Q: What does DFT-LDA give for ordered Mg<sub>0.375</sub>Cd<sub>0.5</sub>Hg<sub>0.125</sub>Te (space group Pm, no. 6)?
A: The V/N is 33 Å³ per atom.

Task: estimate the DFT (r2SCAN) result for GaB<sub>3</sub>Sb<sub>4</sub> (space group Amm2, no. 38).
Answer: V/N 21 Å³ per atom

Q: What does DFT (r2SCAN) give for ordered VGe<sub>0.25</sub>Sn<sub>0.75</sub> (space group Cm, no. 8)?
A: The V/N is 20 Å³ per atom.

Task: estimate the WC result for ordered Cd<sub>0.5</sub>Zn<sub>0.5</sub>Se (space group P3m1, no. 156).
Answer: V/N 26 Å³ per atom

Q: What does DFT (PBEsol) give for Ca3NiReSe7 (space group I4mm) (at 3 GPa)?
A: The V/N is 21 Å³ per atom.

Task: estimate the DFT (PBEsol) result for TiGe<sub>2</sub>S<sub>2</sub>O<sub>4</sub> (space group P1, no. 1).
Answer: V/N 18 Å³ per atom

Task: estimate the DFT-LDA result for GaIn<sub>2</sub>AsSb<sub>2</sub> (space group P3m1, no. 156).
Answer: V/N 30 Å³ per atom

Task: estimate the vdW-DF-cx result for alpha-Nb<sub>2</sub>C (space group Pnma, no. 62) (+0.8% uniaxial deformation along [010]).
Answer: V/N 14 Å³ per atom

Task: estimate the WC result for lanthanum chromium oxide (La<sub>2</sub>CrO<sub>6</sub>) (space group I-42m, no. 121).
Answer: V/N 16 Å³ per atom
When La2CrO6 (C2/c) is measured, the volume is 14.26 Å³/atom (diffraction).

Task: estimate the DFT (PBE) result for Sr3Au2 (space group R-3).
Answer: V/N 34 Å³ per atom
In experiments on Sr3Au2 (R-3), the volume is 32.59 Å³/atom (diffraction).

Task: estimate the MACE-MPA-0+D3(BJ) (machine-learned potential) result for aluminum tantalum oxide (AlTaO<sub>4</sub>) (space group P-4m2, no. 115).
Answer: V/N 10 Å³ per atom
When AlTaO4 (C2/m) is measured, the volume is 11.73 Å³/atom (diffraction).

Task: estimate the DFT (PBEsol) result for defect chalcopyrite HgIn2Te4 (space group I-4).
Answer: V/N 34 Å³ per atom
Experiment gives it a volume of 33.81 Å³/atom (diffraction).